We ran PET-OMat-S (machine-learned potential) on NbWSi4 in Amm2, no. 38 and found that its incompressibility is 172 GPa. When InS in P63/mmc, no. 194 is calculated with DFT-LDA, the incompressibility is 37 GPa. We ran SevenNet-0+D3(BJ) (machine-learned potential) on Pb2In2O5 in Ima2, no. 46 and found that its incompressibility is 74 GPa. When L12 LuAl3 (fixed LuGa3 cell) is calculated with GGA-PBE, the incompressibility is 76 GPa. When In2PSb in P-4m2, no. 115 is calculated with GGA-PBEsol, the incompressibility is 52 GPa. We ran r²SCAN on GaBP2 in P-4m2, no. 115 and found that its incompressibility is 120 GPa. When NbMoN2 in P-3m1, no. 164 is calculated with PET-OMAD-S (machine-learned potential), the incompressibility is 329 GPa. When Sc2ReO5 in P4/n is calculated with MACE-MPA-0 (machine-learned potential) (remark: doubtful: the cell is unstable against strain in DFT), the incompressibility is 123 GPa. We ran r²SCAN on zincblende InSb and found that its incompressibility is 43 GPa. Experiment gives it a bulk modulus of 46.9 GPa (298 K, adiabatic). We ran GGA-PBEsol on tetragonal gamma-LiAlO2 and found that its incompressibility is 96 GPa. When TaNbBi2 in Imm2, no. 44 is calculated with GGA-PBEsol, the incompressibility is 125 GPa. We ran r²SCAN on Au in Fm-3m and found that its incompressibility is 156 GPa. When Au (Fm-3m) is measured, the bulk modulus is 173.2 GPa (298 K, isothermal). We ran GGA-PBE on rocksalt ScN (fixed HfN cell) and found that its incompressibility is 189 GPa. Measurements on ScN (Fm-3m) find a bulk modulus of 221 GPa (powder, synchrotron XRD in a diamond anvil cell to 53.9 GPa). When HgZnS2 in Cm, no. 8 is calculated with SevenNet-l3i5 (machine-learned potential), the incompressibility is 56 GPa. When GaInSb2 in P3m1, no. 156 is calculated with DFT-LDA, the incompressibility is 50 GPa. We ran MACE-MPA-0 (machine-learned potential) on Heusler MnNi2Sb in Fm-3m and found that its incompressibility is 132 GPa. We ran GGA-PBE on In4PAs2Sb in Cm, no. 8 and found that its incompressibility is 47 GPa. We ran GGA-PBEsol on ScGa2AlS6 in R3, no. 146 and found that its incompressibility is 92 GPa. When La2MnSiO6 in P4/mmm, no. 123 is calculated with MACE-MPA-0 (machine-learned potential), the incompressibility is 159 GPa. When In4P3As in I-42m is calculated with GFN1-xTB (tight binding), the incompressibility is 64 GPa. We ran MACE-MPA-0 (machine-learned potential) on Ba2TaRuO6 in P4/mmm, no. 123 and found that its incompressibility is 156 GPa. We ran GGA-PBEsol on MnCoS in F-43m and found that its incompressibility is 162 GPa. We ran PET-OMAD-S (machine-learned potential) on MgCdHgS3 in P3m1, no. 156 and found that its incompressibility is 58 GPa. When Sn5C3Ge2 in P3m1, no. 156 is calculated with PET-MAD-S 1.6 (machine-learned potential), the incompressibility is 41 GPa. When CuZnO2 in P3m1, no. 156 is calculated with MACE-MPA-0 (machine-learned potential), the incompressibility is 127 GPa. When wurtzite InAs in P63mc is calculated with PBE+D4, the incompressibility is 54 GPa. Experiment gives InAs (zincblende, F-43m) a bulk modulus of 60 GPa. We ran PET-OMat-S (machine-learned potential) on Sn2GeSi in P3m1, no. 156 and found that its incompressibility is 48 GPa. We ran optB88-vdW on Si2CO6 in C2, no. 5 and found that its incompressibility is 94 GPa. When YGa2 in P6/mmm, no. 191 is calculated with GGA-PBEsol, the incompressibility is 82 GPa. We ran GGA-PBEsol on In2GaAs3 in Imm2 (on the lattice of In2GaSb3) and found that its incompressibility is 17 GPa. We ran LDA+U on H4MgZnO4 in C2/m and found that its incompressibility is 76 GPa. We ran PET-OMat-S+D3(BJ) (machine-learned potential) on PbSnCl6 in R3, no. 146 and found that its incompressibility is 12 GPa.